First-principles data

| formula | space group | system | theory | calculated widest gap near the Fermi level [eV] | calculated gap between filled and empty levels [eV] | experimental value |
|---|---|---|---|---|---|---|
| GeBiSbTe4 | R3m, no. 160 | neutral vacancy on the Sb sublattice (VSb), 28-atom host supercell | LDA | 0.619 | 0.000 | undoped GeBiSbTe4 (trigonal, R-3m): band gap = 0.2 eV |
| ordered CdS0.6Se0.4 | R3m, no. 160 | - | LDA | 0.446 | 0.446 | - |
| HfZrO4 | Pc | neutral Hf-on-Zr antisite, 24-atom cell | HSE06@PBE | 6.038 | 6.038 | - |
| GeSe | - | neutral vacancy on the Ge sublattice (VGe) in a sheet, 36-atom host supercell | LDA | 0.861 | 0.000 | - |
| GaNO4 | I-4, no. 82 | - | GGA-PBEsol | 4.241 | 4.241 | - |
| Sn4S5Se3 | P3m1 | - | PBE+D3(BJ) | 0.575 | 0.575 | SnS1.25Se0.75 (alloy, P-3m1): optical gap = 1.71 eV (300 K, piezoreflectance) |
| Zn4SO3 | P-43m, no. 215 | neutral vacancy on the O sublattice (VO), 32-atom host supercell | HSE06@PBE | 1.435 | 1.435 | - |
| ordered Ge0.25Si0.75O2 | P-4, no. 81 | - | GGA-PBE | 5.026 | 5.026 | - |